SevenNet-0 (machine-learned potential) run on monoclinic Ba2Cu2Cd2S5 [C2/m, monoclinic] finished: bulk modulus K = 38 GPa
PBEsol run on RbZnP [P-6m2] finished: C13 = 9.01 GPa, C33 = 57.52 GPa, C44 = 15.84 GPa, Hill-averaged Poisson ratio = 0.223, polycrystalline longitudinal sound velocity = 4.367 km/s, transverse sound velocity vt of the polycrystalline aggregate = 2.606 km/s
r²SCAN run on monoclinic C4H7I2NS2 [Cc, monoclinic], +1.6% strain applied along the [010] axis (remark: without LO-TO splitting) finished: highest Γ-point phonon frequency = 3156 cm^-1
PET-OMAD-S (machine-learned potential) run on tetragonal Zn2InSb2 [I4/mmm, tetragonal] finished: formation energy from the elements = 0.04 eV per atom
PET-OMAD-S (machine-learned potential) run on tetragonal IrPdGe [P4/nmm, tetragonal], ε_biax = +1% in the (100) plane finished: atomic volume = 15.5 Å^3/atom
r²SCAN-L run on Co6PtPd [P4/mmm], +3.6% uniaxial strain along [110] finished: net magnetic moment μ = 1.42 μ_B/atom
PBEsol run on CoPdHf3Si4 [Cm] finished: density of states within about 0.2 eV of the Fermi energy = 0.487 states/eV per atom
PBEsol run on tetragonal ScTaBi [I4/mmm, tetragonal] finished: density of states within about 0.2 eV of the Fermi energy = 0.653 states/eV per atom
PET-OMat-S (machine-learned potential) run on monoclinic Y3Ag4Al2 [C2/m, monoclinic] (remark: without LO-TO splitting) finished: highest Γ-point phonon frequency = 272 cm^-1
PET-OMAD-S+D3(BJ) (machine-learned potential) run on rhombohedral Ga4B3As7 [R3m, rhombohedral] finished: modulus of rigidity (Hill average) = 50.33 GPa, Young's modulus E in the Hill approximation = 126.6 GPa, C11 = 150.9 GPa, C12 = 48.18 GPa, C13 = 48.22 GPa, C33 = 200.0 GPa
r²SCAN+D3(BJ) run on monoclinic C4S6 [P2_1/c, monoclinic], ε_biax = -3% in the (010) plane (remark: doubtful) finished: electron effective mass m* = 1.62 m_0
r²SCAN run on φ-AgIn2, +1.5% strain applied along the [110] axis finished: density of states within about 0.2 eV of the Fermi energy = 0.381 states/eV per atom
PET-OMat-S (machine-learned potential) run on Nb5TaC3N3 [P3m1] (remark: without LO-TO splitting) finished: highest Γ-point phonon frequency = 659 cm^-1
PBEsol+DMFT run on infinite-layer LaNiO2, at 15 gigapascals finished: largest long-lived d-shell local moment in the paramagnetic state = 0.751 Bohr magnetons, max. instantaneous d moment = 1.080 Bohr magnetons, m*/m_band = 10.11
PET-OMAD-S (machine-learned potential) run on trigonal Ti4Al2CN [P-31m, trigonal], at 10 gigapascals finished: atomic volume = 12.4 Å^3/atom
r²SCAN+D3(BJ)-ATM run on tetragonal C4H12F2CuN20 [P4nc, tetragonal] finished: atomic volume = 9.0 Å^3/atom
r²SCAN run on AlScPt2Ga2 [P-3m1], on the lattice of MgScPt2Ga2 finished: mean NN distance = 2.655 Å, mean Al-site bond distance (CN = 14) = 2.905 Å
PET-OMAD-S (machine-learned potential) run on cubic Cs2InBiI6 [Fm-3m, cubic], ε_biax = -1.5% in the (111) plane finished: atomic volume = 47.4 Å^3/atom
HSE06 run on tetragonal Y2CoNi [P4/mmm, tetragonal] finished: formation energy from the elements = -0.40 eV per atom
PBEsol+SOC run on tetragonal EuMg2AgSi [I4mm, tetragonal] finished: calculated band gap = 0.00 eV
r²SCAN run on rhombohedral Lu3HfZn2Al6 [R3m, rhombohedral] finished: atomic volume = 18.2 Å^3/atom
HSE06+BSE run on BaCa2GaO4F [I4/mcm] finished: index of refraction at 589 nm (excitons included) = 1.952
r²SCAN run on Hf4BC3 [Pm-3m] finished: formation energy from the elements = -0.98 eV per atom
AM05 run on tetragonal ZrNb2Mn [P4/mmm, tetragonal], +1.5% strain applied along the [110] axis finished: calculated band gap = 0.00 eV
PET-OMat-S (machine-learned potential) run on rhombohedral ScRhH6 [R-3m, rhombohedral] (remark: without LO-TO splitting) finished: highest Γ-point phonon frequency = 2001 cm^-1
r²SCAN+D3(BJ) run on monoclinic ZrTiVS6 [Cm, monoclinic] finished: net magnetic moment μ = 0.11 μ_B/atom
r²SCAN run on pyrochlore bismuth tin oxide, +1% strain applied along the [110] axis finished: atomic volume = 13.7 Å^3/atom
r²SCAN run on tetragonal LaPbO2Br [I4mm, tetragonal] finished: length of lattice vector a = 4.103 Å, unit-cell edge length c = 13.22 Å, D_calc = 6.833 g/cm3, mean NN distance = 2.564 Å
PBEsol run on LiMn3C [Pm-3m] finished: D_calc = 5.584 g/cm3, mean NN distance = 2.055 Å, length of lattice vector a = 3.795 Å, mean Mn-site bond distance (CN = 2) = 1.897 Å
AM05 run on monoclinic RePd6Au2 [C2/m, monoclinic] finished: R(589 nm) = 68.80 %, n(589 nm) = 2.823, Im(ñ) at 589 nm = 4.646, n(193 nm) = 1.163, Im(ñ) at 193 nm = 1.584
AM05 run on TiMo2TaSi4 [Pmm2], +2.4% biaxial strain in the (100) plane finished: calculated band gap = 0.00 eV
LDA run on orthorhombic UAu2 [Cmmm, orthorhombic], biaxially strained by +3% in the (001) plane, cell otherwise fixed finished: density of states within about 0.4 eV of the Fermi energy = 1.726 states/eV per atom, largest single-site spin moment (m_max) = 2.160 Bohr magnetons, strain energy per atom = 40.31 meV atom⁻¹, avg. in-plane stress (+ = tension) = 10.39 GPa; vs measured: unstrained UAu2 (P6/mmm): ordered moment 1 μB (for U, 2 K, magnetometry and neutron diffraction)